Simulation summary

compound; space group; case; lab value; functional; result
Cd3Zn3S5Se; No. 8; biaxial ε_∥ = +1%, (001) plane; -; PBEsol; volume 22.6 Å³/atom
theta-Al2O3; C2/m; -; volume 9.37 Å³/atom (diffraction); LDA; volume 9.2 Å³/atom
YCu2GaO4; No. 164; -; -; MACE-MPA-0 (machine-learned potential); volume 13.8 Å³/atom
Bi5SbSe9; -; sheet; -; PBEsol; mean electron effective mass 0.11 m_e
CdNaO2; P4/mmm; -; -; PBE; formation energy -0.88 eV/atom
CdZnO2; No. 8; biaxial ε_∥ = -2%, (001) plane; -; PBEsol; computed band gap 0.00 eV
mu-Mo6Co7; -; biaxial ε_∥ = +0.8%, (0001) plane; -; WC; computed band gap 0.00 eV
Co2RuO4; No. 74; +2% [010] uniaxial strain; -; CHGNet 0.3.0 (machine-learned potential); "energy relative to the unstrained cell 1.253 meV/atom; uniaxial stress, positive in tension 1.980 GPa"